Computed values

r²SCAN+rVV10 gives cubic Mg27Te23S4 (F-43m) a K0 of 41 GPa.
r2SCAN gives CaGd3N4 (Pm-3m) a largest local moment of 6.90 μB, a spontaneous magnetization of 1.92 T, a magnitude of the spin polarization at the Fermi level of 100 % and an energy of the lowest non-ferromagnetic order relative to the ferromagnetic state of 36 meV per magnetic atom.
r2SCAN predicts that monoclinic Cu6GeSi2S9 (Cc) has a total magnetic moment per atom of 0.00 Bohr magnetons per atom.
r2SCAN gives the cubic Cr3Be3C (311) surface (Fd-3m) a surface energy σ of 2.83 J/m2.
r²SCAN+rVV10 gives the monoclinic LiVO2(OH)2 (111) surface (C2) (remark: may be polar) a surface energy σ of 0.51 J/m2.
r2SCAN gives 2H-YCuO2 (P63/mmc) a crystallographic density Dx of 5.00 g cm⁻³, an energy above the lowest-energy combination of other phases of 20 meV/atom and an E_coh of 6.02 eV atom⁻¹.
r²SCAN+rVV10 gives tetragonal Sr3MgGeTe2 (P4/nmm) a heat of formation of -1.41 eV atom⁻¹.
r2SCAN gives CuAu4 (R-3m) a heat of formation of 0.00 eV atom⁻¹.
r²SCAN+rVV10 gives the triclinic In2Ga3AlAs6 (01-1) surface (P1) a surface energy σ of 0.81 J/m2.
r2SCAN predicts that monoclinic NaNbSiO5 (P21/c) has a G of 54 GPa and an E of 135 GPa.
r2SCAN predicts that the (001) surface of Ni3OsAs4Se4 (P1) (no spin) has a surface energy σ of 0.72 J/m2.
r2SCAN predicts that La4AgCu3O4Se4 (P-42m) has a G of 32 GPa and an E of 85 GPa.
r²SCAN+rVV10 gives orthorhombic CsPt2Sb (Pmmn) a total magnetic moment per atom of 0.00 Bohr magnetons per atom.
When BeS (F-43m) is measured, the bulk modulus is 105 GPa. r2SCAN gives monoclinic beryllium monosulfide (Cc) a K0 of 84 GPa.
r2SCAN gives tetragonal LiSrCdInSe4 (I-4) a donor level depth EC − ED (hydrogenic model) of 24.1 meV, an aB* of a hydrogen-like donor of 24.0 Å and a static relative permittivity εr screening a point charge of 12.4.
r²SCAN+rVV10 gives monoclinic GdBi18Sb5Se36 (Pm) a G of 12 GPa and an E of 33 GPa.